GAM run on Ca₂Mg₄Te₅S (space group No. 12) finished: cell volume per atom = 28 Å³ per atom
MS2 run on TaTiNb₄Si₄ (space group No. 83) finished: cell volume per atom = 16 Å³ per atom
LDA run on BaSiClF5 (space group I4mm) finished: cell volume per atom = 20 Å³ per atom
CHGNet 0.3.0 (machine-learned potential) run on stannite copper zinc tin sulphide finished: cell volume per atom = 20 Å³ per atom [measured: Cu2ZnSnS4 (I-4): volume = 20.02 Å³/atom (293 K, diffraction)]
HISS run on Au₂Ag₂In₃Sn₅ (space group No. 42) finished: cell volume per atom = 25 Å³ per atom
PBEsol run on InAlB₂Sb₃P (space group No. 25) finished: cell volume per atom = 22 Å³ per atom
PBEsol run on Y2Ga2AlSb5 (space group R3m) finished: cell volume per atom = 33 Å³ per atom
r2SCAN run on Ge₂BiSbTe₅ (space group No. 8) finished: cell volume per atom = 33 Å³ per atom
HSE06 run on CrAlGa3 (space group R-3m) finished: cell volume per atom = 18 Å³ per atom
LDA run on nickel monotelluride (space group No. 166) finished: cell volume per atom = 20 Å³ per atom [measured: NiTe (P63/mmc): volume = 18.45 Å³/atom (diffraction)]
r2SCAN run on PdAg₃ (space group No. 194) finished: cell volume per atom = 17 Å³ per atom
HSE06 run on AuAgF₆ (space group No. 148) (remark: doubtful: two programs disagree under PBEsol) finished: cell volume per atom = 18 Å³ per atom
BEEF-vdW run on Mg₂Cd₂STe₃ (space group No. 8) finished: cell volume per atom = 33 Å³ per atom
HSE06 run on ordered Si₀.₅Ge₀.₅ (space group No. 164), -1.5% biaxial strain parallel to (0001) finished: cell volume per atom = 21 Å³ per atom
PET-OMAD-S (machine-learned potential) run on AgCu₃ (space group No. 47) finished: cell volume per atom = 13 Å³ per atom
r2SCAN run on TiNiSi (space group P-62m) finished: cell volume per atom = 13 Å³ per atom [measured: TiNiSi (Pnma): volume = 13.19 Å³/atom (diffraction)]
PET-MAD-S 1.6 (machine-learned potential) run on indium pyrosilicate (space group No. 12) finished: cell volume per atom = 12 Å³ per atom [measured: volume = 11.89 Å³/atom (300 K, diffraction)]
HSE06 run on HfPd₃ (space group No. 221) finished: cell volume per atom = 16 Å³ per atom [measured: HfPd3 (P63/mmc): volume = 15.57 Å³/atom (diffraction)]
BEEF-vdW run on Ta2AgPt5 (space group P4/mmm) finished: cell volume per atom = 16 Å³ per atom
WC run on rock-salt BaO (space group Fm-3m), at 0.5 GPa finished: cell volume per atom = 21 Å³ per atom
LDA run on rubidium auride (space group No. 187) finished: cell volume per atom = 36 Å³ per atom [measured: RbAu (Pm-3m): volume = 34.41 Å³/atom (293 K, diffraction)]
vdW-DF3-opt1 run on GaPSSe3 (space group P1) finished: cell volume per atom = 24 Å³ per atom
PBEsol run on Ba₂SnTe₃ (space group No. 164) finished: cell volume per atom = 38 Å³ per atom
MACE-MPA-0 (machine-learned potential) run on Nb₄Ta₃Mo₂ (space group No. 164) finished: cell volume per atom = 18 Å³ per atom